{"formula": "Zr2TaSbN4", "sg": "P-6m2, No. 187", "xc": "r2SCAN", "E_f [eV per atom]": -1.0}
{"formula": "rock-salt BP", "xc": "MS2", "E_f [eV per atom]": 0.8, "measured": "BP (F-43m): formation enthalpy = -115.5 kJ/mol (298 K, fluorine combustion calorimetry)"}
{"formula": "GaInBP3", "sg": "P3m1, No. 156", "xc": "PBE+D3", "E_f [eV per atom]": -0.1}
{"formula": "K3NaI4", "sg": "Pm-3m, No. 221", "xc": "PBEsol", "E_f [eV per atom]": -1.6}
{"formula": "Ti2TaRu3", "sg": "P4/mmm, No. 123", "xc": "PBEsol", "E_f [eV per atom]": -0.6}
{"formula": "B3N2P", "sg": "I-4m2, No. 119", "xc": "PBE", "E_f [eV per atom]": -0.5}
{"formula": "HfTi3N2", "sg": "Amm2, No. 38", "xc": "r2SCAN", "E_f [eV per atom]": -1.4}
{"formula": "CdHg3S4", "sg": "Cm", "xc": "PET-OMAD-S (machine-learned potential)", "E_f [eV per atom]": -0.3}
{"formula": "PdAuSn", "sg": "I4/mmm, No. 139", "xc": "PET-OMAD-S (machine-learned potential)", "E_f [eV per atom]": -0.3}
{"formula": "VTaNb2C4", "sg": "I-4m2", "xc": "PET-OMAD-S (machine-learned potential)", "E_f [eV per atom]": -0.6}
{"formula": "Cs3KBr4", "sg": "Pm-3m, No. 221", "xc": "LAK", "remark": "doubtful: it includes the strain energy of another functional's geometry", "E_f [eV per atom]": -2.1}
{"formula": "Fe3Ag", "sg": "Pm-3m, No. 221", "xc": "MACE-MPA-0 (machine-learned potential)", "E_f [eV per atom]": 0.3}
{"formula": "AuCuAl", "sg": "F-43m, No. 216", "xc": "SevenNet-0 (machine-learned potential)", "E_f [eV per atom]": -0.1}
{"formula": "LaIrSi3", "sg": "I4mm, No. 107", "xc": "PBE", "E_f [eV per atom]": -0.8}
{"formula": "RbAuTe", "sg": "P63/mmc, No. 194", "xc": "PET-OMAD-S (machine-learned potential)", "E_f [eV per atom]": -0.6}
{"formula": "ReC2", "sg": "P63/mmc, No. 194", "xc": "PET-OMAD-S (machine-learned potential)", "E_f [eV per atom]": 1.3}
{"formula": "NbZrN2", "sg": "P4/nmm, No. 129", "xc": "r2SCAN", "E_f [eV per atom]": -1.5}
{"formula": "HfZrTi2N4", "sg": "P4mm, No. 99", "xc": "SevenNet-0 (machine-learned potential)", "E_f [eV per atom]": -1.8}
{"formula": "InYNAs", "sg": "P3m1, No. 156", "xc": "PBEsol", "E_f [eV per atom]": -0.7}
{"formula": "BaSr2Al3Si3H3", "sg": "R3, No. 146", "xc": "PET-OMAD-S (machine-learned potential)", "E_f [eV per atom]": -0.5}
{"formula": "Nb3MoN4", "sg": "P-6m2, No. 187", "xc": "r2SCAN", "E_f [eV per atom]": -1.0}
{"formula": "NaAu2Sb", "sg": "Fm-3m, No. 225", "xc": "PBEsol", "E_f [eV per atom]": -0.2}
{"formula": "TiMoCu2", "sg": "P4mm, No. 99", "xc": "LDA", "E_f [eV per atom]": 0.1}
{"formula": "Li2CGe", "sg": "P63/mmc, No. 194", "xc": "AM05", "E_f [eV per atom]": 0.8}
{"formula": "TiVC2", "sg": "P4/mmm, No. 123", "xc": "PET-OMAD-S (machine-learned potential)", "E_f [eV per atom]": -0.7}
{"formula": "ScP2", "sg": "P6/mmm, No. 191", "xc": "r2SCAN", "E_f [eV per atom]": -0.5}
{"formula": "La3ScN", "sg": "Pm-3m", "xc": "r2SCAN", "E_f [eV per atom]": -0.6}
{"formula": "Li4SeS", "sg": "R-3m", "case": "1 + 1 superlattice", "xc": "r2SCAN", "E_f [eV per atom]": -1.5}
{"formula": "NbMo", "sg": "Pm-3m, No. 221", "xc": "SevenNet-l3i5 (machine-learned potential)", "E_f [eV per atom]": -0.1}
{"formula": "InAl2N2Sb", "sg": "I-4m2, No. 119", "xc": "PET-OMAD-S (machine-learned potential)", "E_f [eV per atom]": -0.2}
{"formula": "vacancy-ordered double perovskite Rb2PtCl6", "sg": "Fm-3m", "xc": "SCAN", "remark": "doubtful: it includes the strain energy of another functional's geometry", "E_f [eV per atom]": -1.5, "measured": "formation enthalpy = -1245.6 kJ/mol, or -1.4344 eV/atom (298 K)"}
{"formula": "Y3AgIr2", "sg": "P-3m1, No. 164", "xc": "revTPSS", "remark": "doubtful: it includes the strain energy of another functional's geometry", "E_f [eV per atom]": -0.6}